First-principles data

PBE predicts that orthorhombic CuBiSCl₂ (Cmcm) has a lattice constant a of 4.081 Å, a lattice constant b of 13.13 Å, a lattice constant c of 8.460 Å, a density of 5.499 g/cm³, a mean distance to the nearest neighbour of 2.556 Å and a shortest distance from Bi to its first shell of neighbours of 2.728 Å. Experiment gives it a = 3.978, b = 12.763, c = 8.604 Å (orthorhombic Cmcm, precession-assisted 3D electron diffraction, on the paper's own axes).
PBE+U gives monoclinic Na₂FeS₂O₆ (C2/m) a lattice constant a of 9.309 Å, a lattice constant b of 5.314 Å, a lattice constant c of 6.825 Å and a β of the conventional cell of 123.1 °.
PBEsol gives rhombohedral TlBiS₂ (thallium bismuth sulfide) (R3̄m) (-3.6% uniaxial strain along [11-20]) a lattice constant a of 4.076 Å, a lattice constant c of 22.03 Å, a density of 7.686 g/cm³, a mean distance to the nearest neighbour of 2.889 Å, a shortest distance from Bi to its first shell of neighbours of 2.812 Å and a longest distance from Bi to its first shell of neighbours of 2.832 Å. When unstrained TlBiS2 (R-3m) is measured, a = 4.104, c = 21.872 Å (295 K, diffraction).
PBEsol predicts that CuZn2GaS4 (I-42m) (+2% uniaxial strain along [001]) has a lattice constant a of 5.279 Å, a lattice constant c of 10.81 Å, a density of 4.325 g/cm³, a mean distance to the nearest neighbour of 2.290 Å, a shortest distance from Ga to its first shell of neighbours of 2.295 Å and a longest distance from Ga to its first shell of neighbours of 2.295 Å. Experimentally, unstrained CuZn2GaS4 (I-42m) has a = 5.363, c = 10.587 Å (299 K, diffraction).
rev-vdW-DF2 gives trigonal Ge₂SbGaTe₅ (P3m1) (+1.5% biaxial strain in the (0001) plane) a lattice constant a of 4.255 Å, a lattice constant c of 16.43 Å, a density of 6.285 g/cm³, a mean distance to the nearest neighbour of 2.942 Å, a shortest distance from Te to its first shell of neighbours of 2.807 Å and a longest distance from Te to its first shell of neighbours of 3.203 Å.
PBE predicts that a sheet of CoMoS2Se2 (+3% uniaxial strain in its plane, at right angles to a shortest lattice vector) has a lattice constant a of 3.106 Å, a lattice constant b of 6.007 Å, a mean distance to the nearest neighbour of 2.356 Å, a height between the outermost atoms of 3.166 Å, a shortest distance from Co to its first shell of neighbours of 2.271 Å and a longest distance from Co to its first shell of neighbours of 2.476 Å.
PBEsol gives tetragonal C₃Si (P4̄m2) (-2% biaxial strain in the (001) plane) a lattice constant a of 2.727 Å, a lattice constant c of 4.131 Å, a density of 3.466 g/cm³, a mean distance to the nearest neighbour of 1.664 Å, a shortest distance from Si to its first shell of neighbours of 1.819 Å and a longest distance from Si to its first shell of neighbours of 1.819 Å.
PBE predicts that orthorhombic Fe₈Co₅Pd₃ (Cmm2) has a lattice constant a of 5.523 Å, a lattice constant b of 8.410 Å, a lattice constant c of 8.590 Å, a density of 8.828 g/cm³, a mean distance to the nearest neighbour of 2.444 Å and a shortest distance from Fe to its first shell of neighbours of 2.396 Å.
PBEsol predicts that orthorhombic BaSrHfTiO₆ (Pmm2) has a lattice constant a of 5.678 Å, a lattice constant b of 5.684 Å, a lattice constant c of 4.113 Å, a density of 6.847 g/cm³ and a mean distance to the nearest neighbour of 2.109 Å.
PBE+U predicts that DyGd2Ni7C2 (P63/mmc) has a lattice constant a of 5.141 Å and a lattice constant c of 13.97 Å.
r2SCAN gives tetragonal HfSn₃O₈ (P4̄2m) a lattice constant a of 5.037 Å, a lattice constant c of 5.356 Å, a density of 8.098 g/cm³ and a mean distance to the nearest neighbour of 2.017 Å.
PBEsol predicts that SnSi7 (Cm) has a lattice constant a of 14.63 Å, a lattice constant b of 3.919 Å, a lattice constant c of 6.798 Å, a density of 3.028 g/cm³, a mean distance to the nearest neighbour of 2.379 Å and a β of the conventional cell of 117.5 °.
PBE predicts that trigonal Ga₂AlN₃ (P3m1) (at 12 GPa) has a lattice constant a of 3.127 Å, a lattice constant c of 15.21 Å, a density of 5.377 g/cm³, a mean distance to the nearest neighbour of 1.899 Å, a shortest distance from Ga to its first shell of neighbours of 1.916 Å and a longest distance from Ga to its first shell of neighbours of 1.944 Å.
PBE predicts that Ti4CrN5 (R-3m) (at 6 GPa) has a lattice constant a of 2.984 Å, a lattice constant c of 35.91 Å, a density of 5.641 g/cm³, a mean distance to the nearest neighbour of 2.091 Å, a shortest distance from Ti to its first shell of neighbours of 2.102 Å and a longest distance from Ti to its first shell of neighbours of 2.116 Å.
PBEsol predicts that willemite-II silicon nitride (+0.75% uniaxial strain along [111]) has a lattice constant a of 6.467 Å, a density of 3.446 g/cm³, a mean distance to the nearest neighbour of 1.748 Å, a shortest distance from N to its first shell of neighbours of 1.747 Å, a longest distance from N to its first shell of neighbours of 1.753 Å and a mean transverse strain of -0.132 %. Experiment gives unstrained Si3N4 (P63/m) a density of 3.2 g/cm³ (ceramic, hot-pressed, >95% Si3N4).
PBEsol gives Cs3Bi2Br9 (P-3m1) (+4.5% uniaxial strain along [1-100]) a lattice constant a of 8.162 Å, a lattice constant c of 9.681 Å, a density of 4.696 g/cm³, a mean distance to the nearest neighbour of 3.022 Å, a shortest distance from Cs to its first shell of neighbours of 3.824 Å and a mean transverse strain of -1.150 %. Experimentally, unstrained Cs3Bi2Br9 (P-3m1) has a density of 4.65 g/cm³. Experimentally, unstrained Cs3Bi2Br9 (layered vacancy-ordered perovskite, P-3m1) has a = 7.967, c = 9.842 Å (300 K, powder XRD).
LDA gives tetragonal ScTaO₄ (scandium tantalate) (P4̄m2) (at 4 GPa) a lattice constant a of 3.446 Å, a lattice constant c of 5.033 Å, a density of 8.052 g/cm³, a mean distance to the nearest neighbour of 2.005 Å, a shortest distance from Sc to its first shell of neighbours of 2.037 Å and a longest distance from Sc to its first shell of neighbours of 2.037 Å.
PBE gives an ultrathin sheet of In₂Ga₂SSe₃ a lattice constant a of 3.900 Å, a lattice constant b of 6.751 Å, a mean distance to the nearest neighbour of 2.544 Å and a height between the outermost atoms of 5.174 Å.
LDA predicts that orthorhombic TiNiAl (Amm2) (+3% uniaxial strain along [010]) has a lattice constant a of 7.760 Å, a lattice constant b of 5.075 Å, a lattice constant c of 8.204 Å, a density of 5.491 g/cm³, a mean distance to the nearest neighbour of 2.445 Å and a shortest distance from Ni to its first shell of neighbours of 2.339 Å.
PBE gives orthorhombic NbMoV₂O₈ (Pmmm) a lattice constant a of 2.927 Å, a lattice constant b of 6.671 Å, a lattice constant c of 6.754 Å, a density of 5.272 g/cm³ and a mean distance to the nearest neighbour of 1.977 Å.
PBE gives trigonal MnFe₂Ni₉ (P3̄m1) (+1.5% biaxial strain in the (0001) plane) a lattice constant a of 5.098 Å, a lattice constant c of 6.103 Å, a density of 8.402 g/cm³, a mean distance to the nearest neighbour of 2.499 Å, a shortest distance from Fe to its first shell of neighbours of 2.500 Å and a longest distance from Fe to its first shell of neighbours of 2.549 Å.
PBEsol predicts that Pb3ZnS4 (R-3m) (at 6 GPa) has a lattice constant a of 3.885 Å, a lattice constant c of 39.04 Å, a density of 7.957 g/cm³, a mean distance to the nearest neighbour of 2.735 Å, a shortest distance from Pb to its first shell of neighbours of 2.841 Å and a longest distance from Pb to its first shell of neighbours of 2.867 Å.
PBEsol gives orthorhombic Sr₂PbO₄ (strontium orthoplumbate) (Pbam) (+0.75% uniaxial strain along [100]) a lattice constant a of 6.196 Å, a lattice constant b of 10.05 Å, a lattice constant c of 3.506 Å, a density of 6.792 g/cm³, a mean distance to the nearest neighbour of 2.286 Å and a shortest distance from Pb to its first shell of neighbours of 2.129 Å. When Sr2PbO4 (orthorhombic Pbam) is measured, a = 6.159, b = 10.078, c = 3.502 Å (single crystal, single-crystal X-ray diffraction, on the paper's own axes).
PBE gives hexagonal HfZrVRe₃ (P6₃mc) (+1.5% biaxial strain in the (0001) plane) a lattice constant a of 5.376 Å, a lattice constant c of 8.342 Å, a density of 13.98 g/cm³, a mean distance to the nearest neighbour of 2.748 Å, a shortest distance from Zr to its first shell of neighbours of 3.018 Å and a longest distance from Zr to its first shell of neighbours of 3.270 Å.